Relaxed structures from a DFT study of interstitial Ag in AlSb (F-43m)

They can include metastable forms and reference structures, such as a clean host or a free molecule. Learned potentials proposed many of the starting structures, and made any amorphous part.

A periodic cell (AgAl27Sb27, charge +1), relaxed in r2SCAN+rVV10:
55
Lattice="9.2372 0 -9.2372 0 9.2372 -9.2372 9.2372 9.2372 0" pbc="T T T"
Sb 10.759 10.739 -16.954
Sb 13.813 13.846 -16.971
Sb 16.924 16.907 -16.947
Sb 10.774 7.677 -13.864
Sb 13.849 10.744 -13.863
Sb 7.682 10.765 -13.868
Sb 10.741 13.844 -13.898
Ag 13.828 13.915 -13.873
Sb 13.848 16.949 -13.864
Sb 16.949 13.846 -13.846
Al 9.237 9.229 -12.352
Al 6.211 6.203 -12.266
Al 12.273 12.272 -12.296
Sb 10.773 4.609 -10.793
Sb 13.849 7.68 -10.79
Sb 16.938 10.75 -10.778
Sb 4.606 10.766 -10.794
Sb 10.747 10.752 -10.772
Sb 7.68 13.837 -10.796
Sb 13.867 13.845 -10.764
Sb 10.766 16.907 -10.788
Sb 7.731 7.736 -10.742
Al 12.332 9.236 -9.261
Al 9.228 6.118 -9.247
Al 6.121 9.23 -9.238
Al 9.224 12.322 -9.25
Al 15.41 12.278 -9.238
Al 12.3 15.387 -9.239
Al 9.226 18.432 -9.249
Sb 10.718 7.742 -7.756
Sb 7.683 4.607 -7.703
Sb 4.61 7.677 -7.701
Sb 7.698 10.755 -7.728
Sb 13.847 10.768 -7.702
Sb 10.768 13.84 -7.707
Al 9.217 3.034 -6.197
Al 6.149 6.142 -6.161
Al 12.24 6.217 -6.234
Al 3.06 9.212 -6.178
Al 15.404 9.223 -6.187
Al 6.176 12.276 -6.2
Al 12.31 12.309 -6.167
Al 9.237 15.387 -6.176
Al 9.213 9.239 -6.144
Sb 4.61 4.607 -4.63
Sb 7.687 7.68 -4.627
Sb 10.773 10.77 -4.63
Al 6.142 3.064 -3.096
Al 3.078 6.142 -3.091
Al 9.223 6.144 -3.084
Al 6.166 9.213 -3.073
Al 12.287 9.224 -3.073
Al 9.239 12.28 -3.068
Al 3.041 3.035 -0.021
Al 6.154 6.144 -0.017

A periodic cell (AgAl27Sb27, charge -1), relaxed in r2SCAN+rVV10:
55
Lattice="9.2372 0 -9.2372 0 9.2372 -9.2372 9.2372 9.2372 0" pbc="T T T"
Sb 13.88 13.879 -16.981
Sb 10.771 10.809 -16.917
Sb 16.93 16.959 -16.92
Al 12.305 9.243 -15.386
Al 12.347 15.371 -15.355
Sb 16.988 13.867 -13.886
Sb 10.762 7.733 -13.834
Sb 7.693 10.796 -13.842
Sb 13.843 10.752 -13.835
Ag 13.805 13.764 -13.833
Sb 10.718 13.874 -13.809
Sb 13.84 17.029 -13.849
Al 15.334 15.348 -12.366
Al 9.241 3.102 -12.316
Al 12.306 6.185 -12.298
Al 9.196 9.232 -12.291
Al 15.394 9.242 -12.294
Al 12.27 12.283 -12.265
Sb 10.762 4.643 -10.759
Sb 7.643 7.659 -10.812
Sb 13.839 7.735 -10.753
Sb 4.611 10.79 -10.754
Sb 16.923 10.815 -10.767
Sb 7.693 13.871 -10.762
Sb 10.767 16.958 -10.757
Sb 10.718 10.752 -10.723
Sb 13.806 13.87 -10.706
Al 15.403 6.188 -9.254
Al 6.168 9.234 -9.251
Al 9.226 0.028 -9.224
Al 6.136 3.105 -9.213
Al 12.315 3.102 -9.233
Al 3.06 6.183 -9.192
Al 9.219 6.187 -9.231
Al 12.287 9.241 -9.197
Al 9.221 12.314 -9.212
Sb 7.692 4.643 -7.688
Sb 4.619 7.733 -7.691
Sb 10.786 7.677 -7.659
Sb 7.709 10.761 -7.707
Sb 13.844 10.793 -7.69
Sb 10.769 13.869 -7.683
Al 0.025 6.184 -6.158
Al 9.248 9.243 -6.162
Al 6.155 12.307 -6.16
Al 6.149 0.041 -6.147
Al 3.072 3.091 -6.14
Al 9.221 3.104 -6.135
Al 6.152 6.186 -6.144
Sb 4.609 4.644 -4.604
Sb 7.697 7.731 -4.608
Sb 10.764 10.789 -4.604
Al 3.067 0.036 -3.061
Al 6.147 3.093 -3.063
Al 9.204 6.184 -3.052

A periodic cell (AgAl27Sb27, atomic moments summing to 0.4 μB), relaxed in r2SCAN+rVV10:
55
Lattice="9.2372 0 -9.2372 0 9.2372 -9.2372 9.2372 9.2372 0" pbc="T T T"
Sb 13.84 13.847 -16.985
Sb 10.765 10.753 -16.947
Sb 16.928 16.913 -16.946
Sb 10.766 7.69 -13.861
Sb 13.846 10.739 -13.865
Sb 7.687 10.764 -13.868
Sb 10.729 13.846 -13.872
Sb 16.965 13.844 -13.866
Ag 13.832 13.88 -13.872
Sb 13.843 16.964 -13.87
Al 6.17 6.158 -12.304
Al 9.228 9.23 -12.33
Al 12.29 12.283 -12.311
Sb 10.765 4.609 -10.785
Sb 7.698 7.703 -10.78
Sb 13.838 7.69 -10.786
Sb 4.608 10.763 -10.787
Sb 10.745 10.758 -10.768
Sb 16.928 10.756 -10.786
Sb 7.684 13.841 -10.793
Sb 10.767 16.913 -10.785
Sb 13.846 13.844 -10.745
Al 9.225 6.14 -9.251
Al 6.148 9.231 -9.248
Al 12.308 9.233 -9.25
Al 9.226 12.306 -9.248
Al 15.398 12.289 -9.238
Al 12.301 15.386 -9.227
Al 9.228 18.448 -9.248
Sb 7.691 4.61 -7.71
Sb 4.617 7.692 -7.71
Sb 10.746 7.713 -7.727
Sb 7.706 10.76 -7.726
Sb 13.848 10.762 -7.708
Sb 10.77 13.838 -7.705
Al 9.219 3.051 -6.181
Al 6.149 6.145 -6.169
Al 12.274 6.168 -6.203
Al 3.066 9.21 -6.173
Al 9.225 9.234 -6.167
Al 15.398 9.229 -6.181
Al 6.159 12.286 -6.185
Al 12.311 12.3 -6.165
Al 9.247 15.384 -6.174
Sb 4.608 4.61 -4.629
Sb 7.689 7.69 -4.636
Sb 10.769 10.763 -4.628
Al 6.145 3.063 -3.093
Al 3.069 6.146 -3.089
Al 9.21 6.149 -3.084
Al 6.154 9.209 -3.084
Al 12.295 9.229 -3.078
Al 9.238 12.289 -3.08
Al 3.057 3.05 -0.019
Al 6.154 6.15 -0.029

A periodic cell (AgAl27Sb27, charge +1), relaxed in r2SCAN+rVV10 with forces of up to 0.14 eV/Å left:
55
Lattice="9.2372 0 -9.2372 0 9.2372 -9.2372 9.2372 9.2372 0" pbc="T T T"
Sb 16.91 16.918 -16.958
Sb 10.716 10.719 -16.898
Sb 13.831 13.833 -16.935
Al 12.306 9.215 -15.381
Al 9.171 12.237 -15.354
Al 15.366 12.303 -15.391
Sb 13.774 16.895 -13.993
Sb 13.845 10.759 -13.856
Sb 16.976 13.836 -13.926
Sb 10.769 7.678 -13.849
Sb 7.627 10.712 -13.816
Sb 10.712 13.792 -13.841
Al 15.442 15.31 -12.395
Al 12.299 6.142 -12.304
Al 9.246 9.227 -12.316
Al 12.304 12.292 -12.322
Al 18.447 12.31 -12.313
Ag 5.161 8.244 -11.355
Sb 10.756 4.593 -10.772
Sb 13.836 7.686 -10.781
Sb 10.764 10.77 -10.775
Sb 16.918 10.762 -10.791
Sb 13.864 13.846 -10.818
Sb 7.68 13.862 -10.775
Sb 10.761 16.948 -10.816
Sb 7.798 7.652 -10.721
Sb 4.574 10.872 -10.733
Al 3.108 6.19 -9.286
Al 9.255 12.347 -9.258
Al 15.376 12.294 -9.261
Al 12.213 3.067 -9.154
Al 15.361 6.143 -9.243
Al 12.299 9.219 -9.249
Al 9.239 6.046 -9.149
Al 6.218 9.286 -9.136
Sb 10.803 13.898 -7.75
Sb 7.652 4.551 -7.657
Sb 4.631 7.705 -7.689
Sb 10.754 7.685 -7.705
Sb 7.75 10.834 -7.666
Sb 13.829 10.774 -7.724
Al 12.205 6.051 -6.188
Al 9.219 9.207 -6.157
Al 15.37 9.23 -6.205
Al 12.318 12.35 -6.205
Al 9.259 15.414 -6.206
Al 6.141 6.138 -6.146
Sb 10.727 10.841 -4.695
Sb 4.595 4.614 -4.613
Sb 7.68 7.685 -4.621
Al 12.205 9.306 -3.16
Al 6.146 3.094 -3.078
Al 9.215 6.147 -3.085
Al 6.143 9.219 -3.082
Al 9.208 9.213 -0.02

A periodic cell (AgAl27Sb27, charge +1), relaxed in r2SCAN+rVV10:
55
Lattice="9.2372 0 -9.2372 0 9.2372 -9.2372 9.2372 9.2372 0" pbc="T T T"
Al 12.312 12.31 -18.462
Sb 13.846 13.883 -16.954
Sb 10.768 10.776 -16.939
Sb 16.93 16.936 -16.941
Al 9.229 6.167 -15.396
Al 6.188 9.23 -15.372
Al 9.248 12.312 -15.393
Al 15.357 12.31 -15.421
Sb 10.766 7.701 -13.862
Sb 13.838 10.774 -13.874
Sb 16.916 13.838 -13.891
Sb 10.771 13.89 -13.879
Sb 7.699 10.8 -13.845
Sb 13.964 16.872 -13.769
Al 12.29 12.313 -12.358
Al 12.302 6.168 -12.325
Al 9.238 9.24 -12.331
Al 6.207 6.032 -12.22
Al 18.353 12.341 -12.239
Sb 10.782 4.587 -10.8
Sb 7.669 7.726 -10.793
Sb 13.85 7.695 -10.79
Sb 4.628 10.806 -10.779
Sb 10.756 10.799 -10.796
Sb 13.796 13.815 -10.751
Sb 7.701 13.887 -10.788
Sb 10.776 16.956 -10.809
Sb 16.876 10.73 -10.746
Al 9.076 5.999 -9.352
Al 12.271 9.213 -9.284
Al 9.229 12.338 -9.257
Al 6.137 9.249 -9.229
Al 15.35 12.287 -9.234
Al 12.293 15.42 -9.243
Al 9.243 18.465 -9.237
Sb 10.631 7.597 -7.879
Sb 7.631 4.565 -7.668
Sb 4.606 7.704 -7.706
Sb 7.689 10.805 -7.723
Sb 13.806 10.757 -7.671
Sb 10.756 13.878 -7.712
Al 6.147 6.184 -6.156
Al 12.302 6.184 -6.194
Al 3.065 9.233 -6.168
Al 9.227 9.25 -6.208
Al 3.055 3.144 -6.138
Ag 12.112 9.012 -6.06
Sb 4.627 4.644 -4.607
Sb 7.715 7.719 -4.642
Sb 10.714 10.883 -4.565
Al 3.097 0.026 -3.078
Al 6.165 3.103 -3.075
Al 9.235 6.174 -3.095
Al 6.136 9.225 -3.113
Al 6.157 6.169 -0.012

A periodic cell (AgAl27Sb27, atomic moments summing to 0.4 μB), relaxed in r2SCAN+rVV10 with forces of up to 0.23 eV/Å left:
55
Lattice="9.2372 0 -9.2372 0 9.2372 -9.2372 9.2372 9.2372 0" pbc="T T T"
Sb 10.779 10.768 -16.968
Sb 13.904 13.792 -17.047
Sb 16.929 16.916 -16.963
Al 12.378 15.295 -15.512
Sb 10.77 7.686 -13.886
Sb 7.692 10.764 -13.885
Sb 13.854 10.768 -13.887
Sb 10.79 13.799 -13.904
Sb 16.926 13.839 -13.888
Sb 13.895 16.898 -13.905
Al 9.232 9.222 -12.348
Al 15.359 9.23 -12.32
Al 12.321 12.286 -12.335
Al 18.448 12.316 -12.326
Al 15.395 15.36 -12.335
Sb 10.764 4.611 -10.802
Sb 7.685 7.686 -10.811
Sb 13.837 7.682 -10.792
Sb 4.612 10.752 -10.837
Sb 10.764 10.767 -10.804
Sb 16.92 10.761 -10.793
Sb 7.697 13.84 -10.83
Sb 13.844 13.84 -10.796
Sb 10.76 16.923 -10.759
Al 9.203 6.126 -9.273
Al 6.142 9.22 -9.279
Al 12.313 9.238 -9.268
Al 9.227 12.315 -9.277
Al 15.378 12.294 -9.256
Al 12.31 15.377 -9.249
Sb 10.762 7.68 -7.773
Sb 7.676 10.779 -7.755
Sb 7.676 4.601 -7.716
Sb 4.612 7.694 -7.729
Sb 13.842 10.764 -7.709
Sb 10.765 13.84 -7.726
Al 9.224 3.049 -6.2
Al 6.136 6.147 -6.187
Al 3.074 9.226 -6.184
Al 9.188 9.248 -6.199
Al 15.406 9.224 -6.196
Al 6.158 12.298 -6.19
Al 12.306 12.318 -6.182
Al 9.231 15.379 -6.185
Ag 10.877 7.621 -4.8
Sb 4.61 4.611 -4.645
Sb 7.64 7.702 -4.636
Sb 10.751 10.81 -4.644
Al 6.152 3.066 -3.118
Al 3.069 6.146 -3.105
Al 9.246 6.15 -3.128
Al 12.297 9.206 -3.112
Al 3.064 3.042 -0.064
Al 6.181 6.143 -0.06
Al 9.222 9.227 -0.006

A periodic cell (AgAl27Sb27, charge -1), relaxed in r2SCAN+rVV10 with forces of up to 0.16 eV/Å left:
55
Lattice="9.2372 0 -9.2372 0 9.2372 -9.2372 9.2372 9.2372 0" pbc="T T T"
Sb 10.751 10.806 -16.982
Sb 16.889 17.019 -16.99
Sb 13.782 13.883 -16.938
Al 12.266 9.256 -15.424
Al 15.349 12.339 -15.419
Sb 10.694 7.693 -13.952
Sb 7.669 10.81 -13.891
Sb 13.796 10.819 -13.901
Sb 10.741 13.896 -13.892
Sb 13.846 16.963 -13.87
Sb 16.89 13.872 -13.837
Al 12.265 6.226 -12.393
Al 9.228 9.261 -12.377
Al 15.333 9.296 -12.38
Al 12.281 12.346 -12.35
Al 6.137 6.184 -12.31
Al 18.46 12.336 -12.328
Sb 13.716 7.843 -10.939
Sb 10.781 4.656 -10.821
Sb 7.697 7.737 -10.805
Sb 4.616 10.81 -10.8
Sb 10.731 10.828 -10.831
Sb 16.915 10.78 -10.82
Sb 7.682 13.905 -10.841
Sb 13.843 13.867 -10.798
Sb 10.78 16.965 -10.808
Ag 15.191 6.35 -9.396
Al 12.306 3.104 -9.264
Al 3.09 6.182 -9.27
Al 9.236 6.182 -9.272
Al 6.147 9.254 -9.258
Al 12.273 9.295 -9.325
Al 15.388 12.32 -9.267
Al 9.202 12.351 -9.286
Al 7.412 14.092 -7.967
Sb 10.794 13.879 -7.751
Sb 7.68 4.649 -7.736
Sb 4.602 7.731 -7.714
Sb 10.782 7.732 -7.745
Sb 7.684 10.784 -7.714
Sb 13.834 10.782 -7.742
Al 9.216 3.101 -6.195
Al 6.145 6.183 -6.178
Al 12.288 6.196 -6.166
Al 9.229 9.234 -6.193
Al 15.381 9.264 -6.185
Al 12.324 12.341 -6.204
Al 9.154 15.389 -6.242
Sb 10.759 10.812 -4.663
Sb 4.596 4.654 -4.639
Sb 7.674 7.738 -4.638
Al 3.068 0.043 -3.112
Al 6.155 3.115 -3.1
Al 9.228 6.196 -3.109
Al 9.224 9.254 -0.032

A periodic cell (AgAl27Sb27, charge +1), relaxed in r2SCAN+rVV10 with forces of up to 0.20 eV/Å left:
55
Lattice="9.2372 0 -9.2372 0 9.2372 -9.2372 9.2372 9.2372 0" pbc="T T T"
Sb 13.918 13.84 -17.011
Sb 10.78 10.776 -16.95
Sb 16.935 16.935 -16.946
Al 12.385 15.318 -15.484
Al 18.468 15.401 -15.399
Sb 10.775 7.702 -13.874
Sb 7.707 10.785 -13.865
Sb 13.858 10.775 -13.885
Sb 10.808 13.851 -13.905
Sb 16.925 13.851 -13.871
Sb 13.951 16.914 -13.822
Al 12.301 6.162 -12.333
Al 9.237 9.23 -12.337
Al 12.32 12.302 -12.344
Al 18.388 12.325 -12.256
Al 15.405 15.313 -12.256
Al 3.151 9.319 -12.228
Sb 10.768 4.612 -10.796
Sb 7.69 7.699 -10.796
Sb 13.857 7.692 -10.811
Sb 16.893 10.743 -10.756
Sb 10.774 10.776 -10.81
Sb 4.69 10.855 -10.756
Sb 13.828 13.815 -10.755
Sb 7.751 13.912 -10.838
Sb 10.804 16.966 -10.779
Al 9.145 6.071 -9.28
Al 6.161 9.227 -9.251
Al 12.321 9.237 -9.29
Al 9.271 12.362 -9.298
Al 12.3 3.085 -9.245
Al 3.083 6.162 -9.238
Al -0.001 9.235 -9.236
Al 15.347 12.263 -9.216
Sb 10.733 7.657 -7.841
Sb 7.68 10.85 -7.788
Sb 7.651 4.573 -7.696
Sb 4.621 7.71 -7.713
Sb 13.807 10.738 -7.674
Sb 10.77 13.877 -7.707
Al 9.145 9.314 -6.251
Al 6.179 0.01 -6.169
Al 3.085 3.117 -6.174
Al 9.241 3.07 -6.176
Al 6.148 6.159 -6.179
Al 3.077 9.236 -6.175
Al 6.157 12.314 -6.17
Ag 11.269 8.237 -5.178
Sb 7.692 7.724 -4.671
Sb 4.619 4.641 -4.625
Sb 10.754 10.894 -4.591
Al 6.199 3.128 -3.111
Al 9.287 6.205 -3.141
Al 6.147 9.233 -3.108
Al 6.196 6.182 -0.057

A periodic cell (AgAl27Sb27, charge +1), relaxed in r2SCAN+rVV10 with forces of up to 0.17 eV/Å left:
55
Lattice="9.2372 0 -9.2372 0 9.2372 -9.2372 9.2372 9.2372 0" pbc="T T T"
Sb 10.712 10.75 -16.926
Sb 13.814 13.859 -16.932
Sb 16.898 16.906 -16.947
Al 9.14 12.197 -15.347
Al 12.38 15.441 -15.341
Sb 10.728 7.658 -13.879
Sb 13.859 10.7 -13.912
Sb 16.888 13.833 -13.882
Sb 7.599 10.736 -13.816
Sb 13.848 16.982 -13.805
Sb 10.798 13.789 -13.745
Al 9.207 9.205 -12.346
Al 12.369 12.187 -12.318
Al 9.205 15.374 -12.301
Al 15.353 15.35 -12.338
Sb 10.693 4.615 -10.798
Sb 13.857 7.627 -10.85
Sb 7.58 7.748 -10.831
Sb 10.741 10.736 -10.801
Sb 16.923 10.693 -10.847
Sb 4.53 10.803 -10.754
Sb 7.662 13.833 -10.781
Sb 13.812 13.821 -10.799
Sb 10.743 16.915 -10.778
Al 9.124 6.221 -9.364
Al 12.365 9.211 -9.352
Al 15.331 12.182 -9.361
Al 9.209 12.29 -9.261
Al 12.271 15.358 -9.254
Al 12.232 3.103 -9.218
Al 6.067 9.249 -9.233
Sb 7.522 4.544 -7.784
Sb 10.787 7.791 -7.75
Sb 4.56 7.667 -7.718
Sb 13.816 10.736 -7.73
Sb 7.654 10.765 -7.731
Sb 10.737 13.824 -7.72
Ag 10.111 5.211 -7.099
Al 6.08 6.12 -6.182
Al 3.023 9.194 -6.179
Al 9.193 9.247 -6.182
Al 15.364 9.214 -6.189
Al 6.122 12.296 -6.188
Al 12.277 12.286 -6.193
Al 9.196 15.358 -6.182
Sb 7.703 7.617 -4.692
Sb 4.563 4.58 -4.639
Sb 10.736 10.768 -4.641
Al 6.166 9.149 -3.156
Al 6.085 3.079 -3.057
Al 3.021 6.113 -3.11
Al 12.251 9.254 -3.061
Al 9.189 12.294 -3.112
Al 6.128 6.131 -0.009
Al 9.199 9.201 -0.005

A periodic cell (AgAl27Sb27, atomic moments summing to 0.4 μB), relaxed in r2SCAN+rVV10 with forces of up to 0.23 eV/Å left:
55
Lattice="9.2372 0 -9.2372 0 9.2372 -9.2372 9.2372 9.2372 0" pbc="T T T"
Sb 10.768 10.797 -16.983
Sb 13.847 13.877 -16.977
Sb 16.92 16.948 -16.985
Al 9.215 6.203 -15.411
Al 12.269 9.267 -15.394
Al 15.366 12.356 -15.4
Sb 10.74 7.739 -13.863
Sb 7.677 10.802 -13.944
Sb 13.839 10.802 -13.882
Sb 10.767 13.87 -13.906
Sb 16.922 13.892 -13.881
Sb 13.844 16.952 -13.9
Al 12.291 6.197 -12.35
Al 12.316 12.348 -12.355
Al 9.186 9.278 -12.315
Al 18.458 12.345 -12.346
Al 15.367 15.409 -12.348
Sb 10.764 4.65 -10.815
Sb 7.659 7.685 -10.779
Sb 13.843 7.725 -10.819
Sb 4.561 10.786 -10.818
Sb 10.803 10.813 -10.805
Sb 16.916 10.806 -10.812
Sb 7.675 13.911 -10.839
Sb 13.83 13.888 -10.8
Sb 10.753 16.952 -10.815
Ag 7.581 10.812 -10.655
Al 12.294 3.11 -9.273
Al 9.226 6.162 -9.258
Al 12.315 9.253 -9.272
Al 15.376 12.343 -9.272
Al 9.236 12.356 -9.252
Al 12.277 15.411 -9.27
Al 6.079 9.199 -9.197
Sb 7.671 4.644 -7.726
Sb 4.531 7.692 -7.674
Sb 10.768 7.718 -7.738
Sb 7.672 10.794 -7.663
Sb 13.837 10.805 -7.732
Sb 10.745 13.895 -7.711
Al 9.232 3.1 -6.221
Al 6.136 6.179 -6.187
Al 12.306 6.173 -6.201
Al 9.24 9.239 -6.176
Al 15.376 9.244 -6.219
Al 12.288 12.331 -6.201
Sb 4.567 4.662 -4.67
Sb 7.68 7.714 -4.656
Sb 10.761 10.804 -4.65
Al 6.108 3.11 -3.176
Al 9.236 6.181 -3.135
Al 12.288 9.235 -3.129
Al 6.148 9.261 -3.116
Al 6.137 6.183 -0.047
Al 9.219 9.261 -0.041

A periodic cell (AgAl64Sb64, charge +1), relaxed in r2SCAN+rVV10:
129
Lattice="-12.3163 0 12.3163 0 12.3163 12.3163 -12.3163 12.3163 0" pbc="T T T"
Al -3.07 3.061 0.008
Al -6.135 6.14 0.013
Al -9.249 9.25 0.015
Al -12.325 12.314 0.01
Al -6.15 3.075 3.076
Al -0.008 3.062 3.071
Al -3.079 6.149 3.078
Al -9.234 6.155 3.085
Al -12.312 9.234 3.083
Al -6.157 9.232 3.086
Al -15.385 12.314 3.07
Al -9.239 12.309 3.084
Sb -4.619 4.614 4.618
Sb -7.694 7.691 4.623
Sb -10.773 10.769 4.623
Sb -13.854 13.844 4.62
Al -6.135 0.008 6.13
Al -3.077 3.074 6.149
Al -0.015 6.136 6.134
Al -15.381 9.251 6.147
Al -9.251 15.382 6.146
Al -6.161 6.146 6.16
Al -12.311 6.155 6.163
Al -9.235 9.23 6.161
Al -3.084 9.229 6.159
Al -12.312 12.31 6.157
Al -6.16 12.309 6.162
Sb -7.7 4.605 7.698
Sb -10.773 7.691 7.702
Sb -4.623 7.689 7.696
Sb -13.849 10.774 7.702
Sb -7.698 10.771 7.7
Sb -10.775 13.849 7.699
Sb -16.934 13.858 7.691
Sb -13.863 16.932 7.693
Al -9.238 6.146 9.237
Al -3.085 6.153 9.235
Al -12.311 9.231 9.238
Al -6.16 9.229 9.237
Al -0.014 9.249 9.25
Al -15.379 12.334 9.226
Al -9.236 12.309 9.238
Al -3.083 12.309 9.239
Al -18.477 15.388 9.237
Al -12.322 15.39 9.224
Al -9.265 0.005 9.26
Al -15.384 6.141 9.26
Al -18.417 9.3 9.296
Al -6.142 15.384 9.255
Al -9.28 18.435 9.28
Sb -10.78 4.611 10.777
Sb -13.851 7.697 10.781
Sb -7.702 7.689 10.774
Sb -16.895 10.823 10.817
Sb -10.776 10.771 10.778
Sb -4.621 10.768 10.775
Sb -7.697 13.85 10.776
Sb -20.022 13.856 10.778
Sb -13.852 13.864 10.779
Sb -16.939 16.928 10.775
Sb -10.804 16.911 10.804
Sb -13.861 20.009 10.774
Al -9.247 3.074 12.318
Al -12.319 6.148 12.317
Al -6.163 6.152 12.312
Al -15.383 9.23 12.33
Al -9.238 9.229 12.313
Al -3.083 9.232 12.314
Al -18.487 12.332 12.333
Al -12.313 12.318 12.311
Al -6.157 12.309 12.313
Al -15.398 15.398 12.318
Al -9.224 15.391 12.322
Al -12.326 18.484 12.328
Sb -7.702 10.772 13.85
Sb -10.781 13.865 13.85
Sb -13.856 4.61 13.856
Sb -16.931 7.698 13.861
Sb -10.783 7.695 13.852
Sb -20.011 10.774 13.864
Sb -13.859 10.791 13.854
Sb -23.092 13.844 13.858
Sb -4.62 13.844 13.854
Sb -16.936 13.863 13.861
Sb -20.021 16.932 13.85
Sb -13.86 16.936 13.86
Sb -7.694 16.935 13.861
Sb -16.94 20.009 13.852
Sb -10.773 20.01 13.862
Sb -13.855 23.077 13.856
Al -9.263 6.137 15.383
Al -12.335 9.23 15.378
Al -6.147 9.249 15.383
Al -15.403 12.318 15.4
Al -9.229 12.333 15.375
Al -18.489 15.39 15.391
Al -12.317 15.4 15.397
Al -15.389 18.487 15.391
Sb -13.862 7.696 16.931
Sb -16.935 10.772 16.94
Sb -10.822 10.823 16.889
Sb -20.014 13.849 16.938
Sb -13.864 13.863 16.932
Sb -7.697 13.858 16.928
Sb -23.102 16.917 16.927
Sb -16.912 16.912 16.912
Sb -10.775 16.932 16.938
Sb -20.028 20.017 16.905
Sb -13.849 20.011 16.94
Sb -16.922 23.089 16.922
Al -9.302 9.304 18.412
Al -18.436 18.438 18.435
Al -12.338 12.331 18.482
Al -15.39 15.391 18.489
Al -9.238 15.389 18.474
Sb -13.863 10.772 20.011
Sb -16.937 13.85 20.015
Sb -10.782 13.854 20.013
Sb -20.014 16.912 20.016
Sb -13.851 16.934 20.02
Sb -23.125 20.016 20.001
Sb -16.908 20.019 20.024
Ag -20.029 20.075 20.01
Sb -20.015 23.131 20.012
Al -12.319 15.389 21.559
Sb -13.856 13.843 23.091
Sb -16.923 16.92 23.105
Sb -20.005 20.017 23.122
Sb -23.106 23.087 23.106

A periodic cell (AgAl64Sb64, charge -1), relaxed in r2SCAN+rVV10 with forces of up to 0.10 eV/Å left:
129
Lattice="-12.3163 0 12.3163 0 12.3163 12.3163 -12.3163 12.3163 0" pbc="T T T"
Al -6.155 6.154 0.002
Al -9.234 9.238 0.008
Al -9.234 6.153 3.086
Al -12.316 9.24 3.09
Al -6.152 9.233 3.081
Al -9.231 12.3 3.087
Al -12.32 15.385 3.083
Sb -4.619 4.624 4.61
Sb -7.697 7.699 4.625
Sb -10.777 10.776 4.628
Sb -13.869 13.853 4.617
Al -3.084 3.085 6.157
Al -6.154 6.159 6.161
Al -9.24 9.234 6.168
Al -12.329 12.316 6.159
Al -6.15 12.289 6.168
Al -9.247 15.397 6.165
Al -12.319 18.48 6.176
Sb -7.707 4.626 7.696
Sb -10.779 7.691 7.704
Sb -4.618 7.71 7.697
Sb -13.877 10.776 7.683
Sb -7.702 10.773 7.711
Sb -16.947 13.862 7.691
Sb -10.793 13.853 7.696
Sb -13.867 16.942 7.704
Al -9.236 0.006 9.235
Al -12.308 3.089 9.243
Al -6.165 3.088 9.237
Al -3.081 6.165 9.239
Al -12.335 9.24 9.222
Al -6.164 9.234 9.25
Al -15.409 12.316 9.229
Al -9.256 12.327 9.222
Al -12.327 15.394 9.234
Al -9.237 6.161 9.253
Al -6.152 15.385 9.27
Al -9.238 18.469 9.268
Sb -13.903 7.704 10.731
Sb -10.799 10.804 10.738
Sb -10.781 4.626 10.791
Sb -7.704 7.706 10.795
Sb -16.957 10.777 10.763
Sb -4.611 10.778 10.777
Sb -7.705 13.838 10.777
Sb -20.024 13.862 10.77
Sb -13.873 13.863 10.768
Sb -16.938 16.948 10.771
Sb -10.788 16.926 10.786
Sb -13.852 20.017 10.783
Al -15.382 3.087 12.321
Al -12.358 6.197 12.271
Al -15.412 9.241 12.3
Al -9.284 9.269 12.28
Al -24.626 12.321 12.324
Al -18.481 12.321 12.306
Al -12.332 12.321 12.304
Al -6.167 12.303 12.32
Al -21.553 15.394 12.322
Al -15.41 15.396 12.31
Al -9.24 15.384 12.316
Al -18.468 18.48 12.324
Al -12.315 18.473 12.324
Al -15.39 21.557 12.323
Sb -10.915 7.822 13.718
Sb -13.898 10.805 13.837
Sb -7.705 10.754 13.845
Sb -16.947 13.858 13.845
Sb -4.62 13.856 13.843
Sb -20.019 16.942 13.813
Sb -13.856 16.926 13.848
Sb -13.836 4.625 13.85
Sb -16.93 7.693 13.857
Sb -20.007 10.774 13.857
Sb -10.78 13.846 13.853
Sb -23.085 13.851 13.867
Sb -7.701 16.929 13.853
Sb -16.921 20.011 13.863
Sb -10.775 20.014 13.869
Sb -13.851 23.098 13.863
Ag -9.424 6.328 15.256
Al -12.352 9.269 15.349
Al -15.379 6.158 15.393
Al -15.417 12.33 15.377
Al -9.239 12.298 15.388
Al -3.086 12.32 15.396
Al -18.484 15.404 15.39
Al -12.32 15.385 15.391
Al -6.157 15.392 15.391
Al -15.374 18.47 15.398
Al -18.471 21.548 15.395
Al -20.282 17.173 16.685
Sb -13.837 7.702 16.926
Sb -16.922 10.772 16.933
Sb -10.782 10.758 16.923
Sb -20.007 13.821 16.949
Sb -13.857 13.839 16.927
Sb -7.703 13.85 16.924
Sb -16.89 16.921 16.937
Sb -10.783 16.928 16.933
Sb -13.853 20.017 16.942
Sb -20.024 20.07 16.933
Sb -16.937 23.096 16.925
Sb -23.156 16.926 16.951
Al -18.511 18.448 18.444
Al -15.379 9.232 18.468
Al -12.308 12.304 18.461
Al -6.164 12.313 18.469
Al -15.369 15.384 18.479
Al -9.237 15.391 18.472
Al -12.319 18.469 18.479
Al -15.416 21.546 18.473
Al -21.557 21.554 18.484
Sb -13.846 10.777 20.016
Sb -16.938 13.861 20.013
Sb -10.785 13.856 20.01
Sb -13.858 16.936 20.025
Sb -23.084 20.009 20.032
Sb -16.965 20.001 19.99
Sb -20.023 23.1 20.016
Sb -20.014 16.921 20.068
Al -15.428 18.485 21.524
Al -18.481 21.547 21.539
Al -15.391 12.323 21.55
Al -24.624 21.555 21.561
Sb -13.846 13.858 23.095
Sb -16.923 16.936 23.097
Sb -20.011 20.018 23.103
Sb -23.086 23.099 23.1
